At the DFT (PBEsol) level, Zr2Ga (I4/mcm) shows a formation energy from the elements of -0.51 eV per atom. When it is measured, the formation enthalpy is -160 kJ/mol, or -0.553 eV per atom (give or take 0.022, by direct synthesis calorimetry). At the PBE+D3 level, BiCdO$_2$Cl (No. 11) shows a formation energy from the elements of -1.28 eV per atom.